First-principles data

| Crystal | Space group | System | Functional | Remark | Result | lab value |
|---|---|---|---|---|---|---|
| NaCl-type LuS | - | - | DFT-PBE | - | near-Fermi-level density of states (DOS, window half-width ≈ 0.2 eV) 0.404 states/eV per atom; Fermi-surface average of vF 9.613 10⁵ m/s; ħω_p (directional average) 7.409 eV; orientationally averaged ρλ figure of merit 9.180 10⁻¹⁶ Ω m²; modulus of rigidity (Hill average) 45.06 GPa; VRH-averaged elastic modulus E 118.2 GPa | - |
| rock-salt ScS | Fm-3m | - | DFT-PBEsol | without LO-TO splitting | highest Γ-point phonon frequency 326 cm⁻¹ | - |
| C15 ZrZn2 | Fd-3m | - | DFT-r2SCAN | doubtful | total EPC strength λ 0.961; electron mean free path λ (300 K) 1.462 nm | - |
| antifluorite Li2Se | - | +0.5% isotropic strain within the (001) plane | PBE+SOC | - | hole effective mass (harmonic mean over directions) 0.564 m₀ | - |
| rock-salt CaS | Fm-3m | - | DFT-PBE | - | modulus of rigidity (Hill average) 39.41 GPa; VRH-averaged elastic modulus E 96.12 GPa; elastic stiffness c11 123.6 GPa; elastic stiffness c12 23.88 GPa; elastic stiffness c44 33.65 GPa | - |
| ScGaAl2N4 | P-42m | - | DFT-PBEsol | - | electron band mass 0.31 m₀ | - |
| ScGa2AlN4 | P-4m2 | - | HSE03 | - | calculated Eg^dir 3.631 eV | - |
| β-brass (CuZn) | Pm-3m | - | RPBE | - | mean atomic volume 13.6 Å³/atom | volume 12.77 Å³/atom (diffraction) |
| TiRhAl2 | P4/mmm | - | DFT-PBEsol | - | near-Fermi-level density of states (DOS, window half-width ≈ 0.2 eV) 0.722 states/eV per atom; Fermi-surface average of vF 3.789 10⁵ m/s; modulus of rigidity (Hill average) 69.37 GPa; VRH-averaged elastic modulus E 181.4 GPa; elastic stiffness c11 219.5 GPa; elastic stiffness c12 139.9 GPa | - |
| GaAlN2 | P3m1 | lattice parameters set to InAlN2 values | GLLB-SC | - | electron band mass 0.19 m₀ | - |
| RuIrAgCu | P3m1 | - | DFT-PBEsol | - | E_f 0.18 eV/atom | - |
| Be | P63/mmc | at 4.5 GPa | DFT-PBEsol | - | volumetric change -3.370 % | - |